First-principles data

| Formula | Space group | System | Method | Result | measured |
|---|---|---|---|---|---|
| tetragonal Ta4Sn4TeSe3 | I4mm | (001) in-plane biaxial strain of -2% | TASK | DOS within ~0.4 eV of EF 0.416 states/eV per atom | - |
| TaZrTi2O8 | P422 | - | LAK | DOS within ~0.4 eV of EF 0.235 states/eV per atom; spin polarisation near the Fermi level 94.66 %; highest spin magnetic moment among all atomic sites 0.462 Bohr magnetons | - |
| tetragonal In3Cu12Fe | P4/mmm | - | r²SCAN | DOS within ~0.4 eV of EF 0.393 states/eV per atom; spin polarisation near the Fermi level -31.99 %; highest spin magnetic moment among all atomic sites 3.031 Bohr magnetons | - |
| monoclinic Al2Hg5 | C2/c | - | PBEsol | DOS within ~0.4 eV of EF 0.343 states/eV per atom | - |
| tetragonal Ni9Co2Cr | P4/mmm | - | LDA | DOS within ~0.4 eV of EF 1.446 states/eV per atom; spin polarisation near the Fermi level -32.36 %; Voigt–Reuss–Hill shear modulus 118.1 GPa; modulus of elasticity (Hill average) 307.0 GPa; single-crystal elastic constant C11 355.3 GPa; single-crystal elastic constant C12 210.2 GPa | - |
| trigonal W3NbS3Se5 | P3m1 | - | LDA | DOS within ~0.4 eV of EF 0.255 states/eV per atom | - |
| hexagonal Mn3GeSn2 | P6/mmm | spins antiparallel between neighbouring (0001) planes | LDA | DOS within ~0.4 eV of EF 0.871 states/eV per atom; highest spin magnetic moment among all atomic sites 2.346 Bohr magnetons | - |
| monoclinic TaZrHfTiSe8 | Cm | 1 GPa | rev-vdW-DF2 | DOS within ~0.4 eV of EF 0.366 states/eV per atom | - |
| trigonal Ga4Ni | P3_121 | - | r²SCAN | DOS within ~0.4 eV of EF 0.340 states/eV per atom | - |
| rhombohedral Co3Mn | R-3m | - | WC | DOS within ~0.4 eV of EF 1.744 states/eV per atom; spin polarisation near the Fermi level -19.87 %; highest spin magnetic moment among all atomic sites 2.739 Bohr magnetons | Co0.75Mn0.25 (alloy, Fm-3m): ordered moment = 0.6 μB (for Co, average moment) |
| rhombohedral Ir3MnO8 | R-3m | +2% strain along the [11-20] axis, no transverse cell relaxation | MS-B86bl | DOS within ~0.4 eV of EF 0.649 states/eV per atom; spin polarisation near the Fermi level 4.36 %; highest spin magnetic moment among all atomic sites 3.071 Bohr magnetons | - |
| rhombohedral Co3Ta | R-3m | - | LDA | DOS within ~0.4 eV of EF 1.156 states/eV per atom | - |